First-principles data

We ran PBE+D3 on c-BN and found that its mean electron mass is 0.39 m_e.
We ran GW (G0W0 from PBE) on ZB GaAs (under uniaxial strain of -2.4% in the [110] direction) and found that its computed smallest direct gap is 1.145 eV. In experiments on unstrained GaAs (zincblende, F-43m), the band gap is 1.4 eV.
We ran DFT (PBEsol) on zinc blende BP (under uniaxial strain of +0.5% in the [111] direction) and found that its volume is 11.6 Å³/atom. When unstrained BP (F-43m) is measured, the volume is 11.68 Å³/atom (diffraction).
We ran DFT (r2SCAN) on ZrSiC₂ in R3m, #160 (P = 10 GPa) and found that its computed smallest direct gap is 1.269 eV.
We ran B3LYP on ScCuS2 in P3m1 (-0.8% uniaxial strain along [0001]) and found that its computed band gap is 2.13 eV. Measurements on unstrained ScCuS2 (P3m1) find a band gap of 1.8 eV (optical absorption).
When Ta₃TiC₄ in Pm-3m, #221 is calculated with DFT (PBE), the density of states within about 0.4 eV of the Fermi level is 0.311 states/eV per atom and the energy of mixing from TaC and TiC in the Fm-3m structure is -47.19 meV/atom.
When vacancy-ordered double perovskite Rb₂TeBr₆ is calculated with HSE06@PBE, the computed band gap is 2.49 eV. In the lab, Rb2TeBr6 (Fm-3m) shows an optical gap of 2.0 eV (300 K, diffuse reflectance).
We ran MACE-MPA-0+D3(BJ) (machine-learned potential) on tetragonal MgH₂ (P = 7.5 GPa) and found that its volume is 8.7 Å³/atom. In experiments on MgH2 (P42/mnm) at ambient pressure, the volume is 10.27 Å³/atom (diffraction).